{"formula": "B4Al2N5P", "sg": "P3m1", "xc": "MACE-MPA-0 (machine-learned potential)", "average volume per atom [A^3/atom]": 8.9}
{"formula": "Hg5S4Te", "sg": "I-4m2", "case": "(100) biaxial strain, ε = +3%", "xc": "LDA", "average volume per atom [A^3/atom]": 27.2}
{"formula": "BaSn2PAs", "sg": "P4mm", "case": "at 1.5 GPa", "xc": "r2SCAN", "average volume per atom [A^3/atom]": 32.8}
{"formula": "PbGe7", "sg": "P3m1", "case": "uniaxially strained by -2% along [0001]", "xc": "SevenNet-0 (machine-learned potential)", "average volume per atom [A^3/atom]": 26.2}
{"formula": "cubic Y2O3", "sg": "Ia-3", "case": "+2.4% biaxial strain in the (001) plane", "measured": "unstrained Y2O3 (Ia-3): volume = 14.91 Å³/atom (diffraction)", "xc": "PBEsol", "average volume per atom [A^3/atom]": 15.0}
{"formula": "zinc-blende mercury(II) sulfide", "measured": "volume = 25.05 Å³/atom (diffraction)", "xc": "r2SCAN", "average volume per atom [A^3/atom]": 26.2}
{"formula": "W5SnSi9", "sg": "Fmm2", "xc": "PBE", "average volume per atom [A^3/atom]": 14.3}
{"formula": "AgCo4InS8", "sg": "F-43m", "case": "pressurized to 4 GPa", "xc": "PET-OMAD-S (machine-learned potential)", "average volume per atom [A^3/atom]": 15.8}
{"formula": "Na3ScF2Cl4", "sg": "I4/mmm", "xc": "PET-MAD-S 1.6 (machine-learned potential)", "average volume per atom [A^3/atom]": 29.6}
{"formula": "RbNa5S6", "sg": "Amm2", "case": "(010) biaxial strain, ε = +3%", "xc": "LDA", "average volume per atom [A^3/atom]": 23.4}
{"formula": "Hf2WMoN4", "sg": "C2/m", "case": "pressurized to 4.5 GPa", "xc": "PBE", "average volume per atom [A^3/atom]": 10.7}
{"formula": "hexagonal tungsten monocarbide", "case": "(0001) biaxial strain, ε = +1.5%", "measured": "unstrained WC (P-6m2): volume = 10.38 Å³/atom (300 K, diffraction)", "xc": "PBE", "average volume per atom [A^3/atom]": 10.8}
{"formula": "W2CuAl5", "sg": "P4/mmm", "case": "uniaxially strained by +0.8% along [100]", "xc": "SevenNet-l3i5 (machine-learned potential)", "average volume per atom [A^3/atom]": 14.7}
{"formula": "Ga2Al3P3As2", "sg": "R3m", "case": "(0001) biaxial strain, ε = -0.75%", "xc": "PET-OMat-S (machine-learned potential)", "average volume per atom [A^3/atom]": 21.7}
{"formula": "SiS2-type beryllium dibromide", "case": "uniaxially strained by +3% along [001]", "measured": "unstrained BeBr2 (Ibam): volume = 26.77 Å³/atom (diffraction)", "xc": "PET-MAD-S 1.6+D3(BJ) (machine-learned potential)", "average volume per atom [A^3/atom]": 27.1}
{"formula": "scheelite-type zirconium(IV) silicate", "case": "(100) biaxial strain, ε = +2%", "measured": "unstrained ZrSiO4 (I41/a): volume = 9.81 Å³/atom (diffraction)", "xc": "rigid-ion Morse (force field)", "average volume per atom [A^3/atom]": 10.2}
{"formula": "Ga3N2As", "sg": "P63mc", "xc": "SevenNet-l3i5 (machine-learned potential)", "average volume per atom [A^3/atom]": 14.7}
{"formula": "Mg4CdO5", "sg": "Immm", "xc": "LDA", "average volume per atom [A^3/atom]": 9.9}
{"formula": "hexagonal zirconium monophosphide", "measured": "ZrP (Fm-3m): volume = 18.30 Å³/atom (diffraction)", "xc": "PBEsol", "average volume per atom [A^3/atom]": 18.1}
{"formula": "Sn3Sb2", "sg": "Pn-3m", "case": "(001) biaxial strain, ε = -1%", "xc": "PBEsol", "average volume per atom [A^3/atom]": 35.1}
{"formula": "ScAlO3", "sg": "R3", "measured": "ScAlO3 (Pnma): volume = 9.30 Å³/atom (293 K, diffraction)", "xc": "SevenNet-l3i5 (machine-learned potential)", "average volume per atom [A^3/atom]": 10.6}
{"formula": "Pd2TeSe", "sg": "P-6m2", "case": "pressurized to 3 GPa", "xc": "PBEsol", "average volume per atom [A^3/atom]": 22.5}
{"formula": "Sc3W3Sb2", "sg": "Amm2", "case": "pressurized to 2 GPa", "xc": "optB88-vdW", "average volume per atom [A^3/atom]": 19.1}
{"formula": "GaAl2P3", "sg": "P3m1", "xc": "GFN1-xTB (tight binding)", "average volume per atom [A^3/atom]": 21.8}
{"formula": "RuCoNi2Si8", "sg": "R-3m", "case": "(11-20) biaxial strain, ε = +2.4%", "xc": "MACE-MPA-0 (machine-learned potential)", "average volume per atom [A^3/atom]": 13.9}
{"formula": "calcite-type aluminium orthoborate", "sg": "R-3c", "measured": "volume = 7.91 Å³/atom (diffraction)", "xc": "PET-OMat-S (machine-learned potential)", "average volume per atom [A^3/atom]": 8.1}
{"formula": "AsMn2SbO6", "sg": "R3m", "case": "(0001) biaxial strain, ε = -3%", "xc": "PBE", "average volume per atom [A^3/atom]": 12.7}
{"formula": "In3GaSe4", "sg": "P3m1", "xc": "MACE-MPA-0+D3(BJ) (machine-learned potential)", "average volume per atom [A^3/atom]": 28.9}
{"formula": "marcasite ruthenium diphosphide", "case": "pressurized to 12 GPa", "measured": "RuP2 (Pnnm) at ambient pressure: volume = 14.42 Å³/atom (diffraction)", "xc": "SevenNet-l3i5 (machine-learned potential)", "average volume per atom [A^3/atom]": 14.0}
{"formula": "BiSb3S3Te3", "sg": "R3m", "case": "uniaxially strained by -3% along [100]", "xc": "PET-OMat-S+D3(BJ) (machine-learned potential)", "average volume per atom [A^3/atom]": 28.0}
{"formula": "CdSnO2", "sg": "P4mm", "xc": "LDA", "average volume per atom [A^3/atom]": 15.7}
{"formula": "Ag2Cu3Al3", "sg": "C2/m", "xc": "EAM (force field)", "average volume per atom [A^3/atom]": 15.4}